| Crystal | Symmetry | Case | lab value | Method | Remark | Result |
|---|---|---|---|---|---|---|
| Hf4Zr2Se11S | - | sheet | - | GGA-PBE | doubtful: it includes the strain energy of another functional's geometry | energy of mixing from Hf2ZrS6 and Hf2ZrSe6 as such sheets -0.514 meV/atom |
| indium monoselenide | #160 | isolated sheet, 2-layer | InSe (layered, R3m): electron affinity = 4.45 eV (few layers) | HSE06@PBE | - | electron affinity 4.3 eV |
| Ge2AsP | Cm | sheet, 2 layers | - | PBE+D3(BJ) | doubtful | ionization energy 4.7 eV |
| 2H-gallium(II) sulfide | - | isolated sheet, 3-layer | - | PBE+D3(BJ) | - | cleavage energy 0.3 J/m2 |
| magnesium zinc oxide Mg₂ZnO₃ | #164 | fluorine at the oxygen position (next to 3 Mg and 3 Zn), +3% equibiaxial strain in (0001) ∥ cubic {111}, replacing 1 in every 12 | - | GGA-PBEsol | - | lattice constant a 3.086 Å; lattice constant c 7.345 Å; mean distance from the doped site to its 6 nearest neighbours 2.264 Å; change in volume per atom 2.104 % |
| rock-salt scandium mononitride | - | - | band gap = 0.9 eV | HSE06 hybrid DFT | - | calculated band gap 0.9 eV |
| (10-10)-oriented WZ aluminum arsenide surface | - | 6.9 Å thick | AlAs (F-43m): ionisation energy = 6 eV | HSE06@PBE | - | ionization energy 5.8 eV |
| Al-Ag compound Al₃Ag | #221 | - | - | GGA-PBE | - | elastic Debye temperature 268.8 K |
| Pt-Ni compound Pt₂Ni | - | thin (0001)-oriented layer, approximately 13 Å thick, {111} in cubic notation, with iridium replacing the outermost platinum | - | GGA-PBEsol | - | density of states within about 0.2 eV of the Fermi level 1.581 states/eV per atom; spin polarisation near the Fermi level -8.74 %; largest spin moment on one atom 0.745 μB |
| (010)-oriented Ga₅AsSb₄ surface | #8 | 4.3 Å thick | - | GGA-PBEsol | - | mean distance to the nearest neighbour 2.532 Å; distance between the film's outermost nuclei 2.921 Å; shortest distance between two atoms 2.404 Å |
| (110)-oriented β-nickel monoaluminide surface | - | 8.1 Å thick | - | GGA-PBEsol | - | mean distance to the nearest neighbour 2.431 Å; distance between the film's outermost nuclei 6.223 Å; shortest distance between two atoms 2.388 Å |
| GeIn₂Te₄ | - | neutral tellurium-on-indium antisite in a sheet, 28-atom supercell, elemental reference states | - | PET-MAD-S 1.6 (machine-learned potential) | doubtful: the cell's symmetry or starting geometry may have kept it from a lower structure | formation energy 1.3 eV |
| (010)-oriented Ni₂SiGe surface | #26 | 17.3 Å thick | - | MACE-MPA-0 (machine-learned potential) | - | surface energy 1.9 J/m2 |
| ScNbSi2 | Pmn21 | (100) surface, 5.5 Å film | - | MS2 | - | calculated band gap 0.0 eV |
| In4GaSb2As3 | Cm | - | - | SevenNet-0 (machine-learned potential) | - | bulk modulus 42 GPa |
| Ti-Nb-Ru-Al compound TiNbRu₄Al₂ | #166 | molybdenum at the niobium position, substitution level 1/4 | - | r2SCAN meta-GGA | - | substitution energy 0.7 eV |
| La-Ag-Sn compound La₃Ag₄Sn₄ | #71 | - | - | PET-MAD-S 1.6 (machine-learned potential) | - | formation energy -0.6 eV/atom |
| aluminum nitride | #216 | - | band gap = 5.4 eV (zincblende, 298 K) | SCAN | - | calculated band gap 3.9 eV |
| In3NPAs | P3m1 | neutral As-on-P antisite (site 1 of 2), 36-atom cell | - | GGA-PBE | - | mean outward shift of the defect site's first shell of neighbours 0.069 Å; largest shift of a host atom 0.084 Å |
| (11-20)-oriented GeSiCSn surface | #156 | 3.7 Å thick | - | DFT-LDA | doubtful: it includes the strain energy of another functional's geometry | surface energy 0.9 J/m2 |
| HfZrCN | P3m1 | neutral N vacancy, 36-atom cell, from the pure elements | - | GGA-PBEsol | - | formation energy 2.6 eV |
| trichromium silicide | #225 | nickel at the chromium position (next to 4 Cr and 4 Si), substitution level 1/24 | - | GGA-PBEsol | doubtful | density of states within about 0.4 eV of the Fermi level 0.889 states/eV per atom; spin polarisation near the Fermi level -10.78 %; net spin moment of the cell 7.632 μB; largest spin moment on one atom 0.931 μB |
| Sc-Hf-Nb compound ScHf₂Nb | #25 | - | - | PW91 | - | density of states within about 0.4 eV of the Fermi level 1.031 states/eV per atom |
| (100)-oriented zirconium silicon telluride surface | #129 | 9.3 Å thick | - | PET-OMAD-S (machine-learned potential) | - | surface energy 1.5 J/m2 |
| calcium magnesium iron hydride CaMgFeH₆ | #216 | aluminum at the iron position, substitution level 1/4 | - | r2SCAN meta-GGA | - | lattice constant a 6.768 Å; mean distance from the doped site to its 6 nearest neighbours 1.702 Å; change in volume per atom 3.795 % |
| MgCdZnTe3 | P3m1 | neutral Cd-on-Te antisite (next to 3 Mg and 1 Zn), 24-atom cell, from the pure elements | - | r2SCAN meta-GGA | - | formation energy 4.4 eV |
| copper diselenide | #58 | - | volume = 19.43 Å³/atom (diffraction) | GGA-PBE | - | volume 20 Å³/atom |
| rhombohedral Bi | R-3m | (10-11) surface, 7.6 Å film | Bi (phase not stated): mean surface energy = 0.55 J/m² (523 K) | PET-OMAD-S (machine-learned potential) | - | surface energy 0.3 J/m2 |
| Zr3TaC4 | Pm-3m | - | - | MACE-MPA-0 (machine-learned potential) | - | formation energy -0.8 eV/atom |
| GeSi₃O₈ | #5 | - | - | optB88-vdW | - | calculated widest gap near the Fermi level 4.870 eV; calculated gap between filled and empty levels 4.870 eV |
| (100)-oriented zirconium diselenide surface | #29 | 13.3 Å thick | ZrSe2 (P-3m1): ionisation energy = 6.12 eV (single crystal, (001) face, photoemission) | GGA-PBEsol | - | ionization energy 4.1 eV |
| GeBiSbTe₄ | #160 | isolated sheet, 1-layer | - | LAK | doubtful | ionization energy 4.7 eV |